DFT results

ordered ZnS0.6Se0.4 [Cm, No. 8] / GGA-PBEsol / mean atomic volume: 20.4 A^3/atom
ordered Rb2K0.5Na0.5AuO [P4/mmm, No. 123], -1.5% isotropic strain within the (001) plane / PBEsol+D3 / mean atomic volume: 27.5 A^3/atom
vacancy-ordered double perovskite potassium hexachlorotitanate(IV), +1.6% axial strain in the [110] direction / GGA-PBEsol / mean atomic volume: 25.7 A^3/atom [lab value: unstrained K2TiCl6 (Fm-3m): volume = 26.08 Å³/atom (diffraction)]
ScYN2 [P-6m2, No. 187], external pressure of 5 GPa / GGA-PBEsol / mean atomic volume: 14.6 A^3/atom
Co2CS [Pmn2_1, No. 31] / GGA-PBE / mean atomic volume: 11.1 A^3/atom
cubic perovskite PbSnO3 [Pm-3m] / vdW-DF-C09 / mean atomic volume: 13.9 A^3/atom [lab value: PbSnO3 (Fd-3m): volume = 15.39 Å³/atom (diffraction)]
Ca2FeNiO6 [P4/mmm, No. 123] / PET-OMat-S (machine-learned potential) / mean atomic volume: 11.1 A^3/atom
InGaNAs [P3m1, No. 156], +1.2% axial strain in the [11-20] direction / GGA-PBEsol / mean atomic volume: 19.0 A^3/atom
HgSiO3 [C2/m, No. 12] / MACE-MPA-0 (machine-learned potential) / mean atomic volume: 12.2 A^3/atom
K3Cu3As2 [R-3m, No. 166], +1.5% isotropic strain within the (0001) plane / SevenNet-0 (machine-learned potential) / mean atomic volume: 25.6 A^3/atom
Zn2SSe [P3m1] / Stillinger-Weber (force field) / mean atomic volume: 21.3 A^3/atom
MgSn5O6 [P4mm, No. 99] / PBE+D3(BJ) / mean atomic volume: 17.3 A^3/atom
ordered Sc0.5Ga0.5N [P3m1, No. 156], external pressure of 3 GPa / r²SCAN / mean atomic volume: 12.7 A^3/atom
ordered PbSe0.5Te0.5 [R-3m, No. 166] / GFN1-xTB (tight binding) / mean atomic volume: 27.9 A^3/atom
Hg2AsCl [R3m] / PBE+D3(BJ) / mean atomic volume: 30.4 A^3/atom
ordered CuIn0.5Al0.5O2 [P-3m1, No. 164] / SevenNet-0+D3(BJ) (machine-learned potential) / mean atomic volume: 11.8 A^3/atom
CuAu-ordered InGaSb2 [P-4m2] / DFT-LDA / mean atomic volume: 30.7 A^3/atom
CdZrSb2 [P3m1, No. 156] / GGA-PBE / mean atomic volume: 30.4 A^3/atom
Rb4TiPtBr12 [P-3m1] / SevenNet-0 (machine-learned potential) / mean atomic volume: 36.2 A^3/atom
CrMoN2 [Pmm2, No. 25], -0.5% isotropic strain within the (001) plane / GGA-PBEsol / mean atomic volume: 8.8 A^3/atom
cubic tricesium antimonide [Fm-3m, No. 225] / PET-OMat-S (machine-learned potential) / mean atomic volume: 51.0 A^3/atom
Si2GeO6 [C222, No. 21], +2% axial strain in the [100] direction / GGA-PBEsol / mean atomic volume: 14.7 A^3/atom
corundum-type gallium sesquioxide, external pressure of 6 GPa / GFN1-xTB (tight binding) / mean atomic volume: 10.0 A^3/atom [lab value: Ga2O3 (C2/m) at ambient pressure: volume = 10.44 Å³/atom (273 K, diffraction)]
ordered HgS0.5Te0.25Se0.25 [P-4m2, No. 115], +1.2% isotropic strain within the (110) plane / Stillinger-Weber (force field) / mean atomic volume: 28.0 A^3/atom
ordered In0.5Ga0.5P [P3m1, No. 156] / PET-OMat-S (machine-learned potential) / mean atomic volume: 23.6 A^3/atom
Lu2RhCoC2 [Pmmm, No. 47], -1.5% isotropic strain within the (100) plane / PET-OMat-S (machine-learned potential) / mean atomic volume: 14.6 A^3/atom
MgCdZnO3 [P2_1, No. 4], -1.5% isotropic strain within the (001) plane / r²SCAN / mean atomic volume: 13.0 A^3/atom
Sr2RuTaO6 [P4/mmm, No. 123], +0.8% isotropic strain within the (001) plane / r²SCAN / mean atomic volume: 13.0 A^3/atom
gamma titanium monoaluminide, +2% axial strain in the [100] direction / revTPSS / mean atomic volume: 16.0 A^3/atom
CdZnS2 [P-4m2] / MACE-MPA-0+D3(BJ) (machine-learned potential) / mean atomic volume: 22.2 A^3/atom
2H-tungsten(IV) selenide, -4.5% isotropic strain within the (0001) plane / PBE+D3(BJ) / mean atomic volume: 18.5 A^3/atom [lab value: unstrained WSe2 (P63/mmc): volume = 20.26 Å³/atom (diffraction)]
B1 calcium monoselenide / SevenNet-0 (machine-learned potential) / mean atomic volume: 26.5 A^3/atom